{"compound": "rhombohedral bismuth iron oxide", "space_group": "R3c", "system": "collinear AFM, moments changing sign from one (0001) plane to the next", "method": "DFT (PBEsol)", "largest local magnetic moment (spin contribution) [μB]": 3.389, "ΔE relative to the FM-initialized calculation [meV per Fe atom]": -242.4, "measured": "BiFeO3 (perovskite, R3c): ordered moment 3.7 μB (for Fe, neutron diffraction)"}
{"compound": "monoclinic NiMnHg2F10", "space_group": "P21/c", "method": "PBE+U", "largest local magnetic moment (spin contribution) [μB]": 3.030}
{"compound": "cubic lead ferrotantalate", "space_group": "Fm-3m", "system": "+3% uniaxial deformation along [111], cell otherwise fixed", "method": "r2SCAN0", "remark": "not the ground state", "largest local magnetic moment (spin contribution) [μB]": 4.321, "measured": "unstrained Pb2FeTaO6 (alloy, R3m): ordered moment 3.08 μB (for Fe, 10 K, neutron powder diffraction)"}
{"compound": "monoclinic NiFe2Na3O6", "space_group": "C2/m", "method": "PBE+U", "largest local magnetic moment (spin contribution) [μB]": 4.190}